First-principles data

We ran a hybrid's calculation of manganese's light (HSE06 ΔSCF on r2SCAN+U's structure, scaled to measurement) on ZnIn(PO4)(SO4) (space group No. 119) and found that its Mn²⁺ emission energy is 2.59 eV.